[DFT (PBEsol)] B2NP (No. 156), uniaxial strain ∥ [1-100]: +0.5% (remark: doubtful: the gap is so narrow that the bands may be crossed or inverted): calculated direct gap Eg,dir = 0.860 eV
[r2SCAN meta-GGA] ordered Sn0.25Si0.25Ge0.5 (No. 8), biaxial ε∥ = +1%, (001) plane: V/N = 25.0 A^3/atom
[DFT (PBE)] Al2NP (No. 156): unit-cell edge length a = 3.487 Å, lattice constant c = 5.791 Å, density ρ = 2.694 g/cc, ⟨dNN⟩ = 2.037 Å, shortest Al–neighbor distance in the first coordination shell = 1.909 Å, distance from aluminum to the furthest atom in its first coordination sphere = 2.072 Å
[r2SCAN meta-GGA] PtPbSeTe (No. 123) (remark: doubtful): average electron speed at the Fermi level = 9.559 10⁵ m/s
[r2SCAN meta-GGA] TaWRu3Co3 (P4mm), +0.75% biaxial strain in the (001) plane: V/N = 13.1 A^3/atom
[DFT (PBEsol)] NbFeSb half-Heusler, strained +6.75% in shear between [001] and [110] (remark: without LO-TO splitting): ω_max(Γ) = 290 cm⁻¹
[GW (G0W0 from PBE)] NaSnP (P63mc), +3% biaxial strain in the (10-10) plane, other dimensions held: calculated direct gap Eg,dir = 1.199 eV
[DFT-LDA] simple hexagonal Sn: V/N = 26.6 A^3/atom; vs experimental value: Sn (I41/amd): volume = 27.06 Å³/atom (298 K, diffraction)
[r2SCAN meta-GGA] CaF2-type PtGa2, biaxial ε∥ = +0.8%, (001) plane: lowest zone-center optical phonon frequency (negative if imaginary) = 161.5 cm⁻¹
[DFT-LDA] layered LiCrO2 (No. 166) (remark: not the ground state): calculated E_gap = 0.53 eV
[DFT (PBE)] AgIn (No. 123), biaxial ε∥ = -0.5%, (100) plane (remark: without LO-TO splitting): ω_max(Γ) = 123 cm⁻¹
[Stillinger-Weber (force field)] ordered Cd0.25Zn0.75S0.5Se0.5 (No. 156): V/N = 22.4 A^3/atom
[HSE06@PBE] SnPbSSe, sheet (remark: doubtful): ionization energy = 3.73 eV
[DFT-LDA] NbSnS4, freestanding sheet: density of states within about 0.2 eV of the Fermi energy = 0.445 states/eV per atom
[PBE+D3(BJ)] TiSnS4 (P3m1): heat of formation = -0.93 eV per atom
[EAM (force field)] Co3NiAl4 (R3): C11 = 75.52 GPa, C12 = 107.0 GPa, C13 = 68.72 GPa, C33 = 89.87 GPa, C44 = -23.87 GPa
[PBE+rVV10L] TaWO5 (No. 38): density of states within about 0.2 eV of the Fermi energy = 0.454 states/eV per atom
[DFT (PBEsol)] SmS (No. 225), uniaxial strain ∥ [110]: -2%: total magnetic moment per atom = 2.92 μ_B/atom
[WC] AlB2-type ZrB2: density of states within about 0.2 eV of the Fermi energy = 0.103 states/eV per atom
[rSCAN] SnGe (Pmna), +0.5% biaxial strain in the (001) plane: V/N = 29.0 A^3/atom
[DFT (PBEsol)] ordered AlP0.8As0.2 (No. 82): lowest zone-center optical phonon frequency (negative if imaginary) = 134.1 cm⁻¹, direction-averaged optical dielectric constant = 8.540, long-wavelength index of refraction (isotropic average) = 2.922
[DFT-LDA] TiMoSe4 (No. 51), external pressure of 2 GPa: density of states within about 0.4 eV of the Fermi energy = 0.614 states/eV per atom
[DFT (PBEsol)] W2O3S3 (No. 35): heat of formation = -1.07 eV per atom
[r2SCAN meta-GGA] ordered Cd0.5Zn0.5S (No. 115): static dielectric constant ε0 = 9.0